Computed values

HSE06 gives Li2ZrTeO6 (R3) (remark: without LO-TO splitting) a highest Γ-point phonon frequency of 833 1/cm.

r2SCAN gives ScInS₃ (I4₁/amd, #141) (remark: without LO-TO splitting) a highest Γ-point phonon frequency of 377 1/cm.

r2SCAN gives Mn₂InCr₃Se₈ (R3̄m, #166) (remark: without LO-TO splitting) a highest Γ-point phonon frequency of 274 1/cm.

r²SCAN+U gives TlCr(SO₄)₂ (C2/m, #12) (remark: without LO-TO splitting) a highest Γ-point phonon frequency of 1270 1/cm.

HSE06 predicts that zircon-type ZrSiO₄ (remark: without LO-TO splitting) has a highest Γ-point phonon frequency of 1018 1/cm. Experiment gives it a highest zone-centre phonon of 1008 cm⁻¹ (zircon, tetragonal, Raman spectroscopy).

r2SCAN predicts that Sc₂SnO₅ (Amm2, #38) (remark: without LO-TO splitting) has a highest Γ-point phonon frequency of 751 1/cm.

r²SCANh gives Ca3(BO3)2 (R-3c) (remark: without LO-TO splitting) a highest Γ-point phonon frequency of 1293 1/cm.

B3LYP predicts that MgZnS₂ (P4̄m2, #115) (remark: without LO-TO splitting) has a highest Γ-point phonon frequency of 336 1/cm.